Computed values

r2SCAN gives rhombohedral Sc6UO12 (scandium uranium oxide) (space group R-3, #148) a calculated Eg^dir of 2.36 eV. r2SCAN+U gives orthorhombic NaMnFeF7 (sodium manganese iron fluoride) (space group Imma, #74) a calculated Eg^dir of 2.19 eV. HSE06 predicts that rhombohedral BeNiO3 (beryllium nickel oxide) (space group R3m, #160) has a calculated Eg^dir of 2.00 eV. HSE06 predicts that rhombohedral Ag3ClS (space group R3, #146) has a calculated Eg^dir of 1.95 eV. HSE06 gives Sb2Si2O7 (space group Imm2) a calculated Eg^dir of 5.59 eV, a mass per unit volume of 2.63 g/cc and a ΔE vs. competing phases of 43 meV per atom. HSE06 predicts that trigonal CsCu3Se2 (cesium copper selenide) (space group P-3m1, #164) has a calculated Eg^dir of 2.52 eV. HSE06 predicts that beta-PtO2 (space group Pnnm) has a calculated Eg^dir of 2.04 eV, a mass per unit volume of 11.90 g/cc and a ΔE vs. competing phases of -151 meV per atom. Measurements on PtO2 (P-3m1) find a density of 10.2 g/cm³. r2SCAN+rVV10 gives triclinic MgSO3·5H2O (space group P1, #1) a calculated Eg^dir of 5.54 eV. r2SCANh predicts that trigonal Sr2MgH6 (strontium magnesium hydride) (space group P-3m1, #164) has a calculated Eg^dir of 4.34 eV, a mass per unit volume of 3.15 g/cc and a ΔE vs. competing phases of 5 meV per atom. HSE06 gives tetragonal Bi2CoFeO6 (bismuth cobalt iron oxide) (space group P4mm, #99) a calculated Eg^dir of 3.17 eV and a mass per unit volume of 7.88 g/cc. HSE06 gives orthorhombic cadmium metavanadate (space group Cmce, #64) a calculated Eg^dir of 4.26 eV. r2SCAN predicts that Pb2Sn3Te5 (space group R3m) has a calculated Eg^dir of 0.65 eV. HSE06 predicts that monoclinic Na2LuBiS4 (sodium lutetium bismuth sulfide) (space group P2/m, #10) has a calculated Eg^dir of 2.92 eV. HSE06 predicts that monoclinic Hf5Se9Sn2Te3 (space group Cm, #8) has a calculated Eg^dir of 0.40 eV. HSE06 gives orthorhombic RbBaBr3 (rubidium barium bromide) (space group Pnma, #62) a calculated Eg^dir of 5.64 eV. r2SCANh gives tetragonal InAlP2 (indium aluminum phosphide) (space group I-42d, #122) a calculated Eg^dir of 2.45 eV, a mass per unit volume of 3.71 g/cc and a ΔE vs. competing phases of 1 meV per atom. Experiment gives In0.5Al0.5P (zincblende random alloy, F-43m) a smallest direct gap of 2.6 eV (film, low-temperature optical absorption). HSE06 predicts that monoclinic As2P3Y (space group P21/m, #11) has a calculated Eg^dir of 1.17 eV. r2SCAN0 gives AlBO3 (space group C2/c) a calculated Eg^dir of 10.48 eV, a mass per unit volume of 3.88 g/cc and a ΔE vs. competing phases of 44 meV per atom. HSE06 predicts that monoclinic Ba7I6O4 (space group C2/m, #12) has a calculated Eg^dir of 2.76 eV. r2SCANh gives cubic tin tungstate (space group P213, #198) a calculated Eg^dir of 4.69 eV, a calculated band gap including spin-orbit coupling of 4.50 eV, a mass per unit volume of 6.10 g/cc and a ΔE vs. competing phases of 30 meV per atom. When SnWO4 (P213) is measured, the band gap is 2.6 eV (β, cubic) and the band gap is 2.7 eV (β, approximate). HSE06 gives monoclinic LuHf3N5 (lutetium hafnium nitride) (space group Cm, #8) a calculated Eg^dir of 2.85 eV. HSE06 predicts that orthorhombic Ca2MgP2 (calcium magnesium phosphide) (space group Pmc21, #26) has a calculated Eg^dir of 2.00 eV, a mass per unit volume of 2.31 g/cc and a ΔE vs. competing phases of 97 meV per atom. HSE06 gives monoclinic CASN (space group Pc, #7) a calculated Eg^dir of 4.96 eV. As measured, CaAlSiN3 (orthorhombic, Cmc21) has a band gap of 4.91 eV. r2SCAN gives orthorhombic Hg3Au2S4 (mercury gold sulfide) (space group I222, #23) a calculated Eg^dir of 1.75 eV.